We ran rev-vdW-DF2 on triclinic Sn₃SeO₆ (#2) (-1.6% biaxial strain parallel to (001)) and found that its unit-cell parameter a is 5.527 Å, its lattice parameter b is 7.119 Å, its lattice constant c is 8.423 Å, its D_calc is 5.455 g cm⁻³, its average distance from each atom to its closest neighbor is 1.935 Å and its smallest first-neighbour distance of tin is 2.158 Å.

When trigonal HfZrVN₃ (#156) is calculated with PBEsol (remark: doubtful), the unit-cell parameter a is 3.125 Å, the lattice constant c is 7.484 Å, the D_calc is 9.514 g cm⁻³ and the average distance from each atom to its closest neighbor is 2.165 Å.

We ran PBE+D3(BJ) on trigonal WMoSe₂Te₂ (#156) (ε_[1-100] = -1.6%, uniaxial) and found that its unit-cell parameter a is 3.349 Å, its lattice constant c is 13.29 Å, its D_calc is 8.829 g cm⁻³, its average distance from each atom to its closest neighbor is 2.588 Å, its smallest first-neighbour distance of tellurium is 2.698 Å and its longest Te–X distance (X = first-shell neighbor) is 2.716 Å.

We ran PBE on orthorhombic YCrFe₁₁ (#44) and found that its unit-cell parameter a is 4.672 Å, its lattice parameter b is 8.363 Å and its lattice constant c is 8.490 Å.

When Ni5Ga3 (Cmmm) is measured, a = 6.72, b = 7.53, c = 3.77 Å (diffraction, on the paper's own axes). When delta-Ni₅Ga₃ (ε_[001] = +1%, uniaxial) is calculated with PBEsol, the unit-cell parameter a is 6.624 Å, the lattice parameter b is 7.417 Å, the lattice constant c is 3.732 Å, the D_calc is 9.104 g cm⁻³, the average distance from each atom to its closest neighbor is 2.434 Å and the smallest first-neighbour distance of nickel is 2.381 Å.

When rhombohedral Al₂AsSb (#160) (ε_[11-20] = +3%, uniaxial) is calculated with PBE, the unit-cell parameter a is 4.233 Å, the lattice constant c is 20.66 Å, the D_calc is 3.822 g cm⁻³, the average distance from each atom to its closest neighbor is 2.543 Å, the smallest first-neighbour distance of aluminum is 2.489 Å and the longest Al–X distance (X = first-shell neighbor) is 2.691 Å.

We ran PBE on a 2D sheet of TaWS₄ and found that its unit-cell parameter a is 3.272 Å, its lattice parameter b is 5.685 Å, its average distance from each atom to its closest neighbor is 2.437 Å, its geometric thickness (center to center of the outermost atoms) is 3.139 Å, its smallest first-neighbour distance of tantalum is 2.458 Å and its longest Ta–X distance (X = first-shell neighbor) is 2.481 Å.

Experiment gives Lu2Ti2O7 (Fd-3m) at ambient pressure a density of 7290 kg/m³. Experiment gives Lu2Ti2O7 (cubic pyrochlore, Fd-3m) at ambient pressure a = 10.019 Å. We ran PBEsol on pyrochlore Lu2Ti2O7 (Fd-3m) (at 4 GPa) and found that its unit-cell parameter a is 9.911 Å, its D_calc is 7.609 g cm⁻³, its average distance from each atom to its closest neighbor is 1.993 Å, its smallest first-neighbour distance of titanium is 1.936 Å, its longest Ti–X distance (X = first-shell neighbor) is 1.936 Å and its volume change is -1.958 %.